Computed values

| Formula | Space group | System | Method | Remark | Result | observed |
|---|---|---|---|---|---|---|
| La2PtGa | P21/m | (010) surface, 10.8 Å film | DFT (PBEsol) | - | density of states within about 0.2 eV of the Fermi level 0.989 states/eV per atom | - |
| Sn2Ge2SSe7 | Pm | B substituting for Ge (next to 2 S and 4 Se), 1 in 4 | DFT-LDA | doubtful: it includes the strain energy of another functional's geometry | substitution energy 0.9 eV | - |
| TiAg2Al | - | (110)-oriented film, ca. 8 Å thick, outermost titanium exchanged for tantalum | vdW-DF-C09 | - | density of states within about 0.2 eV of the Fermi level 0.660 states/eV per atom | - |
| mercuric selenide | #31 | - | DFT (PBEsol) | - | volume 27 Å³/atom | HgSe (F-43m): volume 28.07 Å³/atom (diffraction) |
| Ba2Ca2SbBiS | I4mm | (100) surface, 10.4 Å film | HSE06 hybrid DFT | - | computed smallest direct gap 1.316 eV | - |
| YCoSi (100) surface | #129 | film thickness 7.8 Å | r2SCAN meta-GGA | - | surface energy 1.7 J/m2 | - |
| TiCu2 (10-10) surface | #191 | film thickness 7.3 Å | r2SCAN+D3(BJ)-ATM | - | surface energy 2.6 J/m2 | - |
| NaH3O2 | #61 | - | HSE06+D3 | - | computed band gap 6.3 eV | - |
| RhCo4 | I4/mmm | - | MACE-MPA-0 (machine-learned potential) | - | lowest optical phonon at the zone centre (negative if imaginary) 112.7 cm⁻¹ | - |
| Zr2Ta6Rh | #71 | - | HSE06 hybrid DFT | - | volume 18 Å³/atom | - |
| Ti4CrAlN2 (11-20) surface | #187 | film thickness 4.4 Å | r2SCAN meta-GGA | - | mean distance to the nearest neighbour 2.103 Å; distance between the film's outermost nuclei 2.886 Å; shortest distance between two atoms 1.928 Å | - |
| Ta5Nb2Ni6 | R-3m | (10-11) surface, 12.5 Å film | HISS | - | computed band gap 0.0 eV | - |
| Zn2Cl3Br | Pmm2 | Sb substituting for Zn (next to 2 Br and 2 Cl), 1 in 8 | PET-OMat-S+D3(BJ) (machine-learned potential) | - | substitution energy 2.5 eV | - |
| Hg2Zn8S2Te5Se3 | #5 | - | optPBE-vdW | - | hole mass (harmonic mean over directions) 0.129 m_e; median energy of the optical transitions 3.708 eV; energy of mixing from HgZn4SSe4 and HgZn4STe4 in the I-4m2 structure 10.36 meV/atom | - |
| Ti4MnTe4 | #87 | - | r2SCAN meta-GGA | - | density of states within about 0.4 eV of the Fermi level 0.708 states/eV per atom; spin polarisation near the Fermi level -3.61 %; largest spin moment on one atom 3.063 μB | - |
| WTiO4 | Pmc21 | (110) surface, 3.6 Å film | r2SCAN meta-GGA | - | mean distance to the nearest neighbour 1.839 Å; distance between the film's outermost nuclei 2.240 Å; shortest distance between two atoms 1.810 Å | - |